Calculated properties

According to r2SCAN+rVV10, tetragonal rutile O2Sn (110) has an ionization potential of 7.69 eV. Measurements on O2Sn (P42/mnm) find an ionisation energy of 8.6 eV.
At the the study of adsorption in HSE06 (starting from r2SCAN's structures) level, the (210) surface of ZrPdHg (space group Pnma) shows an adsorption energy of H by HSE06 of -0.58 eV, an adsorption energy of OH by HSE06 of -1.51 eV and an adsorption energy of H less that of OH by HSE06 of 0.93 eV.
At the r2SCAN level, Gd5Sb3Sr2Te4 (001) (space group I4/mmm, tetragonal) shows a work function of 2.19 eV.
According to r2SCAN, BaBi18N18Zr27 (space group P3m1, trigonal) has a volume of 21.4 Å³ per atom.
At the r2SCAN level, CdCu2Ge5S12 (space group I-4, tetragonal) shows a computed band gap of 1.70 eV.
At the r2SCAN level, IrBe (space group Pm-3m) shows a density of 15.48 g/cm³, an energy above competing phases of -121 meV/atom, a cohesive energy of 6.04 eV/atom and a states at Fermi level of 0.57 per eV per atom.
At the r2SCAN level, the (0001) surface of SrNbON (space group P63mc) (remark: may be polar) shows a surface energy of 0.97 J/m².
At the r2SCAN level, Fe4NiTe4 (space group Pmm2, orthorhombic) shows a computed band gap of 0.00 eV.
At the HSE06 level, CeTeCl (space group Pnma) shows a computed band gap of 1.49 eV.
According to r2SCAN, Cu2MgY2 (space group P4/mbm, tetragonal) has a density of 5.07 g/cm³, a cohesive energy of 3.78 eV/atom and a states at Fermi level of 1.072 per eV per atom.
According to r2SCAN+rVV10, GaSe2Tl (100) (space group I4/mcm, tetragonal) has a surface energy of 0.34 J/m².
At the r2SCAN level, Pd27Rh3Y10 (space group I4, tetragonal) shows a bulk modulus of 140 GPa.
According to r2SCAN+rVV10, BaF6Ge (space group R-3m, rhombohedral) has a hole self-trapping energy of 1.28 eV, a depth of the self-trapped hole's level of 3.44 eV and a hole hopping barrier of 0.05 eV.
At the r2SCAN level, Hf2Se (space group P6_3/mmc, hexagonal) shows a shear modulus of 74 GPa and a Young's modulus of 185 GPa.
According to r2SCAN, AsGa (space group P4_2/mnm, tetragonal) has a volume of 24.0 Å³ per atom. Measurements on AsGa (F-43m) find a volume of 22.59 Å³/atom (diffraction).
At the r2SCAN level, the (10-11) surface of ZrOsP (space group P-62m) shows a surface energy of 1.92 J/m².